ErCuAl [P-62m] by LDA+U -> DOS within ~0.2 eV of E_F 0.603 states/eV per atom, spin polarisation of the electronic states near the Fermi level -3.25 %, maximum spin magnetic moment on a single atom 2.950 μB [experiment: ordered moment 6.7 μB (for Er, neutron diffraction)]
Hf3RuPd2, (110)-cut slab, slab thickness of about 9 Å by DFT (LDA) -> DOS within ~0.2 eV of E_F 0.730 states/eV per atom
Hf5TaRu6 [Immm], (001) surface, 20.3 Å film by SG4 -> DOS within ~0.2 eV of E_F 0.459 states/eV per atom
CaLa2Pt2(100) slab [P4/mbm], film thickness 4.0 Å by DFT-r2SCAN -> DOS within ~0.2 eV of E_F 0.995 states/eV per atom
ordered Hf0.5Ti1.5CN(11-20) slab [R3m], film thickness 7.7 Å by TM -> DOS within ~0.2 eV of E_F 0.347 states/eV per atom
PdNi2P, (010)-cut slab, slab thickness of about 8 Å, surface indexed in the ordered cell by DFT-HSE06 -> DOS within ~0.2 eV of E_F 0.323 states/eV per atom
BaRh2Sb [R-3m] by r2SCAN+rVV10+SOC -> DOS within ~0.2 eV of E_F 0.402 states/eV per atom, average Fermi velocity 4.294 10⁵ m/s
Y3Ir2NiAl3 [P-62m] by DFT-PBEsol -> DOS within ~0.2 eV of E_F 0.617 states/eV per atom, isotropic shear modulus μ (Hill approximation) 42.14 GPa, modulus of elasticity (Hill average) 113.3 GPa, elastic stiffness constant C11 164.2 GPa, elastic stiffness constant C12 89.10 GPa, elastic stiffness constant C13 107.4 GPa
Ni3GeSe4(100) slab [I-42m], film thickness 5.4 Å by DFT-HSE06 -> DOS within ~0.2 eV of E_F 0.415 states/eV per atom
NbNi2Si2(100) slab [I4/mmm], film thickness 5.4 Å by DFT-PBEsol -> DOS within ~0.2 eV of E_F 0.760 states/eV per atom
Ti2SiAsTe2 [P-4m2], 2D form, 1-layer slab by HSE06+D3(BJ) -> DOS within ~0.2 eV of E_F 0.265 states/eV per atom
RuB, (10-10)-cut slab, thickness ~12 Å, C replacing the outermost B atoms by DFT-r2SCAN -> DOS within ~0.2 eV of E_F 0.323 states/eV per atom
InAu3Sn3(10-11) slab [R-3], film thickness 13.1 Å by SCAN+rVV10 -> DOS within ~0.2 eV of E_F 0.409 states/eV per atom
Hf2TiC2 [C2/m] by vdW-DF3-opt1 -> DOS within ~0.2 eV of E_F 0.384 states/eV per atom
Co4Pt(110) slab [I4/m], film thickness 4.0 Å by DFT-PBEsol -> DOS within ~0.2 eV of E_F 1.365 states/eV per atom, spin polarisation of the electronic states near the Fermi level -69.49 %, maximum spin magnetic moment on a single atom 2.007 μB
Ni5Sn [Cmmm] by DFT-PBEsol -> DOS within ~0.2 eV of E_F 1.405 states/eV per atom, isotropic shear modulus μ (Hill approximation) 73.95 GPa, modulus of elasticity (Hill average) 197.7 GPa, maximum spin magnetic moment on a single atom 0.000 μB, Voigt-Reuss-Hill Poisson ratio ν_VRH 0.337, longitudinal wave velocity of the polycrystalline aggregate 5.559 km s⁻¹
V3WCr(001) slab [C2/m], film thickness 5.8 Å by N12 -> DOS within ~0.2 eV of E_F 1.363 states/eV per atom
Pt2Zn4AlSi, (11-20)-cut slab, slab thickness of about 10 Å, indexed in the ordered cell, Pt atoms nearest the surface replaced with Pd by DFT-PBEsol (remark: doubtful) -> DOS within ~0.2 eV of E_F 0.318 states/eV per atom
MgSc3Ni2 [P4/mmm] by r2SCAN+rVV10 -> DOS within ~0.2 eV of E_F 0.669 states/eV per atom
TiPdAu [I4mm] by r2SCAN+SOC -> DOS within ~0.2 eV of E_F 0.464 states/eV per atom, average Fermi velocity 3.991 10⁵ m/s
V4MnAl(110) slab [P4/mmm], film thickness 8.4 Å by DFT-PBEsol -> DOS within ~0.2 eV of E_F 1.030 states/eV per atom
LaIrNi2 [R3m], (11-20) surface, 6.3 Å film by HISS+SOC -> DOS within ~0.2 eV of E_F 0.460 states/eV per atom
Mg2Zr2Zn, (001)-cut slab, slab thickness of about 10 Å, surface indexed in the ordered cell by DFT-PBEsol -> DOS within ~0.2 eV of E_F 0.754 states/eV per atom
PtSeTe [P21/m] by AM05 -> DOS within ~0.2 eV of E_F 0.345 states/eV per atom
Zr2TiIr2In3(010) slab [Amm2], film thickness 6.4 Å by DFT-r2SCAN -> DOS within ~0.2 eV of E_F 0.821 states/eV per atom
TaRh5Ga4(110) slab [P4/mmm], film thickness 6.2 Å by DFT-r2SCAN (remark: doubtful) -> DOS within ~0.2 eV of E_F 0.627 states/eV per atom
Hf4C2AsTe(11-20) slab [P-6m2], film thickness 5.1 Å by DFT-r2SCAN -> DOS within ~0.2 eV of E_F 0.568 states/eV per atom
half-Heusler DyPtSb by MS0 -> DOS within ~0.2 eV of E_F 2.590 states/eV per atom, average Fermi velocity 0.482 10⁵ m/s, spin polarisation of the electronic states near the Fermi level -95.19 %, maximum spin magnetic moment on a single atom 4.697 μB
NiAs-type IrSn(110) slab, film thickness 10.4 Å by DFT-HSE06 -> DOS within ~0.2 eV of E_F 0.259 states/eV per atom
MgIrO4(001) slab [P21/c], film thickness 10.0 Å by DFT-PBEsol -> DOS within ~0.2 eV of E_F 0.731 states/eV per atom
NbMoSe2Te2 [Cm], 2D form, 2 layers thick by DFT (LDA) -> DOS within ~0.2 eV of E_F 0.721 states/eV per atom
Sc2NO(110) slab [C2/c], film thickness 9.5 Å by DFT-HSE06 -> DOS within ~0.2 eV of E_F 0.221 states/eV per atom